First-principles data

1. Ruddlesden–Popper Sr3Ti2O7 (I4/mmm): LDA volume 12 Å3/atom [measured: volume = 12.92 Å³/atom (diffraction)]